Simulation summary

crystal & symmetry & system & method & remark & result & observed \\
\hline
NiAs-type TiS & - & (10-10)-plane biaxial strain: -0.8% & HSE06 & - & average vF 3.439 10⁵ m/s; elastic strain energy 1.148 meV per atom; mean biaxial stress (tension positive) -1.845 GPa & - \\
TaNbTi2C2 & P3m1 & with the lattice vectors of TaNbMo2C2 & r2SCAN & - & mean nearest-neighbour (NN) spacing 2.146 angstrom; average Ti-site bond length (3 nearest neighbors) 2.133 angstrom & - \\
ScAlN2 & P4/nmm & at 3 GPa & HSE06 & - & unit-cell edge length a 3.060 angstrom; lattice parameter c 8.394 angstrom; density 4.223 g/cm³; mean nearest-neighbour (NN) spacing 1.999 angstrom; shortest Al–X distance (X in the first shell) 1.916 angstrom; longest center-to-vertex distance in the Al coordination polyhedron 2.164 angstrom & - \\
NiSi2P3 & Imm2 & - & HSE06 & - & lowest optical phonon frequency at Γ (imaginary shown as negative) 140.3 cm-1 & - \\
CsLuTeSe & R3m & - & r2SCAN & - & calculated Eg 1.71 eV & - \\
RuRhGa2 & P4/mmm & - & PET-OMAD-S (machine-learned potential) & without LO-TO splitting & maximum zone-center phonon frequency (no LO-TO splitting) 256 cm-1 & - \\
CSi9 & R3m & - & HSEsol & - & density of states within about 0.2 eV of the Fermi energy 0.017 states/eV per atom & - \\
Ga2GeSe & I-42d & - & PBEsol & - & calculated Eg 0.33 eV & - \\
WSCl4 & P-1 & pressure: 1.5 GPa & HISS & - & calculated Eg^dir 3.076 eV & - \\
Cs2BaMnBr6 & P-3m1 & - & PBEsol+DMFT & - & maximum long-time d-shell magnetic moment in the paramagnetic phase 4.878 μ_B; largest instantaneous d-shell magnetic moment 4.891 μ_B & - \\
InGa4N5 & I-4 & - & PET-OMAD-S (machine-learned potential) & - & bulk modulus B0 168 GPa & - \\
K2SnTeO6 & R3 & - & SevenNet-l3i5 (machine-learned potential) & without LO-TO splitting & maximum zone-center phonon frequency (no LO-TO splitting) 635 cm-1 & - \\
Si5C4Ge & Cm & - & r2SCAN & without LO-TO splitting & maximum zone-center phonon frequency (no LO-TO splitting) 807 cm-1 & - \\
AgLaSn & I4/mmm & - & SCAN & doubtful: the average over energy may be far from the value at the Fermi level itself, and can even change the other way & density of states within about 0.2 eV of the Fermi energy 0.972 states/eV per atom & - \\
Ga3BP3Sb & Amm2 & - & MACE-MPA-0 (machine-learned potential) & - & lowest optical phonon frequency at Γ (imaginary shown as negative) 41.15 cm-1 & - \\
CoPt2Cu & Pmmm & - & EAM (force field) & - & G_Hill 59.70 GPa; Hill-averaged Young's modulus 163.9 GPa; Poisson's ratio (Hill) 0.373; polycrystalline longitudinal sound velocity 4.218 km s⁻¹; shear sound speed (polycrystalline) 1.898 km s⁻¹; θD from the mean sound velocity 272.1 K & - \\
Rb2LiIrI5Br & Cm & - & vdW-DF2 & - & ΔHf -1.23 eV/atom & - \\
Gd3ScN & Pm-3m & - & PBEsol+SOC & - & magnetic moment 4.42 μ_B/atom & - \\
Mg2Hg2Se3Te & R3m & (11-20)-plane biaxial strain: +2% & r2SCAN & - & volume per atom 30.2 Å3/atom & - \\
Ta2W & C2/m & - & PBEsol & - & lowest optical phonon frequency at Γ (imaginary shown as negative) 119.0 cm-1 & - \\
HfCu3S4 & P-43m & - & MACE-MPA-0 (machine-learned potential) & - & lowest optical phonon frequency at Γ (imaginary shown as negative) 67.52 cm-1 & - \\
Ti2ZrVGe2 & P-4m2 & - & PBEsol & - & density 6.493 g/cm³; mean nearest-neighbour (NN) spacing 2.600 angstrom; average distance between V and its 8 nearest neighbours 2.667 angstrom; average distance between Zr and its 8 nearest neighbours 2.667 angstrom & - \\
LiMg3Sc4Pt4 & P-1 & - & PET-MAD-S 1.6 (machine-learned potential) & - & ΔHf -0.95 eV/atom & - \\
Rh7Ga & Fm-3m & - & r2SCAN & - & ΔHf -0.18 eV/atom & - \\
Au2HgGeTe4 & I-42m & - & mBEEF & - & density of states within about 0.2 eV of the Fermi energy 0.140 states/eV per atom & - \\
HgCd4Se2Te3 & R3m & - & TPSS & doubtful: it includes the strain energy of another functional's geometry & ΔHf -0.40 eV/atom & - \\
AgBiOTe & P4/nmm & +2.25% shear, axes [001] and [110] & r2SCAN & doubtful: the cell may not be fully relaxed & calculated Eg 0.37 eV & - \\
AgInSiSe4 & I-4 & - & r2SCAN & - & calculated Eg 1.69 eV & - \\
cubic ScN & - & (110)-plane biaxial strain: +3% & PET-OMat-S (machine-learned potential) & without LO-TO splitting & maximum zone-center phonon frequency (no LO-TO splitting) 255 cm-1 & ScN (Fm-3m): highest zone-centre phonon 340.7 cm⁻¹ (film, spectroscopic ellipsometry) \\
ZrBiSe & Immm & with the lattice vectors of ZrSbSe & HSE06 & - & density of states within about 0.2 eV of the Fermi energy 0.140 states/eV per atom & - \\
BeHgS2 & Cm & - & r2SCAN & - & lowest optical phonon frequency at Γ (imaginary shown as negative) 21.44 cm-1; mean high-frequency relative permittivity 6.718; mean long-wavelength refractive index 2.592 & - \\
ScZnGa2 & R-3m & - & MS-PBEl & - & volume per atom 17.9 Å3/atom & - \\